{"compound": "MgBeCd₄Se₂Te₄", "space_group": "C2", "system": "+1% uniaxial strain along [010]", "method": "PBEsol", "remark": "doubtful", "static εr": 10.9}
{"compound": "CsVCl₆", "space_group": "R3̄", "method": "PBEsol", "remark": "doubtful", "static εr": 12.8}
{"compound": "In₂Al₂P₃As", "space_group": "R3m", "system": "-1% uniaxial strain along [0001]", "method": "r2SCAN", "static εr": 11.2}
{"compound": "RbC2O2", "space_group": "C2/m", "method": "PBEsol", "static εr": 6.0}
{"compound": "LaTe₂ (lanthanum ditelluride)", "space_group": "C2/m", "method": "PBEsol", "remark": "doubtful", "static εr": 27.1}
{"compound": "NaAl₂S₃I", "space_group": "Cm", "method": "r2SCAN", "static εr": 6.6}
{"compound": "KMgPCl₆", "space_group": "P312", "system": "+2.4% biaxial strain in the (10-10) plane", "method": "PBEsol", "static εr": 19.1}
{"compound": "MgSc₂SeS₂Te", "space_group": "P1", "method": "PBEsol", "static εr": 8.9}
{"compound": "CsCaSbCl₆", "space_group": "P312", "method": "r2SCAN", "static εr": 8.3}
{"compound": "ordered Cd₀.₅Zn₀.₅S", "space_group": "Cm", "method": "r2SCAN", "static εr": 9.0}
{"compound": "Mg₂PbSe₄", "space_group": "I4̄2m", "method": "r2SCAN", "remark": "doubtful", "static εr": 9.6}
{"compound": "BaSiO₃ (barium metasilicate)", "space_group": "R3̄m", "method": "r2SCAN+D4", "static εr": 20.3, "measured": "BaSiO3 (P212121): static permittivity = 11.1 (polycrystal, 92.4% dense, Hakki-Coleman resonator)"}
{"compound": "As₄SiS₈", "space_group": "F4̄3m", "system": "at 0.5 GPa", "method": "PBEsol", "static εr": 24.2}
{"compound": "Ca₂ZnF₆", "space_group": "P3̄m1", "method": "r2SCAN", "static εr": 89.6}
{"compound": "Be₂CdZn₂Se₅", "space_group": "R3m", "method": "PBEsol", "static εr": 9.8}
{"compound": "Li4Ag4Se3S", "space_group": "Cm", "method": "PBEsol", "remark": "doubtful", "static εr": 12.5}
{"compound": "CsNO₃ (cesium nitrate)", "space_group": "Pmmn", "system": "+2% biaxial strain in the (100) plane", "method": "r2SCAN+D3(BJ)", "static εr": 5.7, "measured": "unstrained CsNO3 (phase not stated): static permittivity = 9.4 (in the basal plane, 298 K, at 500 kHz)"}
{"compound": "KBaBO₃", "space_group": "C2/m", "method": "r2SCAN", "static εr": 12.1}
{"compound": "AlGaSe5", "space_group": "I-4", "system": "at 2 GPa", "method": "r2SCAN", "static εr": 21.3}
{"compound": "LaIrH₆", "space_group": "R3̄m", "system": "+2.4% biaxial strain in the (11-20) plane, other dimensions held", "method": "r2SCAN+D3(BJ)", "static εr": 30.8}
{"compound": "Mg₂CdTeO₆", "space_group": "R3", "method": "r2SCAN", "static εr": 10.3}
{"compound": "zinc-blende aluminum phosphide", "system": "+2.4% uniaxial strain along [111]", "method": "r2SCAN+D3(BJ)-ATM", "static εr": 9.5, "measured": "unstrained AlP (zincblende, F-43m): static permittivity = 9.8"}
{"compound": "LaScO₃ (lanthanum scandate)", "space_group": "P6̄m2", "method": "PBEsol", "static εr": 16.6, "measured": "LaScO3 (Pnma): static permittivity = 30 (298 K)"}
{"compound": "LuNbO₄ (lutetium niobate)", "space_group": "Cmc2₁", "method": "r2SCAN", "static εr": 29.9, "measured": "LuNbO4 (C2/c): static permittivity = 17.4 (ceramic, microwave frequency (GHz))"}